According to DFT (LDA), VCl₂ (space group C2/m) has a largest spin moment on one atom of 2.326 μB.

According to r2SCAN+D3(BJ), ZnSn₇O₈ (space group Pmm2) (-1.5% biaxial strain in the (001) plane, other dimensions held) (remark: doubtful) has a hole mass (harmonic mean over directions) of 2.066 m_e and an energy relative to the unstrained cell of 5.385 meV/atom.

At the DFT (PBEsol) level, Ti₂WHfO₈ (space group Pmm2) shows a longest distance from Ti to its first shell of neighbours of 2.028 Å.

At the WC level, Sr₂OBr₂ (space group Cmmm) shows a theoretical smallest direct gap of 3.490 eV.

According to DFT (PBE), SnPdAg₂ (space group Pm) (-1% biaxial strain in the (001) plane) has a longest distance from Pd to its first shell of neighbours of 3.092 Å and a strain normal to the (001) plane of 1.305 %.

At the SevenNet-0 (machine-learned potential) level, ThSbSe (space group P4/nmm) (on the lattice of ThSbTe) shows a shear modulus (Hill average) of 17.11 GPa, a Young's modulus (Hill average) of 45.98 GPa, an elastic constant C11 of 65.98 GPa, an elastic constant C12 of 41.29 GPa, an elastic constant C13 of 36.64 GPa and an elastic constant C33 of 81.00 GPa.

According to DFT (PBEsol), AgNaCl₂ (space group R3m) has a bulk modulus of 26 GPa.

At the DFT (LDA) level, Sn₂Cu₃Ag₃ (space group Pmm2) (+1.5% biaxial strain in the (100) plane, other dimensions held) shows a mean distance to the nearest neighbour of 2.715 Å, a shortest distance from Cu to its first shell of neighbours of 2.653 Å and a longest distance from Cu to its first shell of neighbours of 3.147 Å.

At the SevenNet-0 (machine-learned potential) level, In₂Ca₃P₄ (space group Pnnm) shows a shear modulus (Hill average) of 24.05 GPa and a Young's modulus (Hill average) of 62.59 GPa.

At the DFT (LDA) level, scheelite-type NaO4I (space group I41/a) (at 12 GPa) shows a volume of 11 Å³/atom. In the lab, NaO4I (I41/a) at ambient pressure shows a volume of 14.18 Å³/atom (diffraction).

According to PET-OMat-S (machine-learned potential), alpha-ZrSi (space group Pnma) has a volume of 18 Å³/atom. In the lab, it shows a volume of 17.41 Å³/atom (diffraction).

According to DFT (PBE), Nb₃Hf₅N₈ (space group P2/m) (-1.5% uniaxial strain along [100], other dimensions held) has a mean distance to the nearest neighbour of 2.202 Å, a shortest distance from N to its first shell of neighbours of 2.173 Å and a longest distance from N to its first shell of neighbours of 2.335 Å.

At the rev-vdW-DF2 level, PtPdTeSe3 (space group Pc) (+3% biaxial strain in the (001) plane) shows a volume of 24 Å³/atom.

According to PET-OMat-S (machine-learned potential), Zn₃CdSeTe₃ (space group P4/mmm) has a bulk modulus of 53 GPa.

At the HSE06@PBE level, GeSi4C5 (space group P3m1) (+1% biaxial strain in the (0001) plane) shows a theoretical band gap of 2.3 eV.

At the PBE+U level, CoOsO4 (space group C2/m) shows a volume of 11 Å³/atom.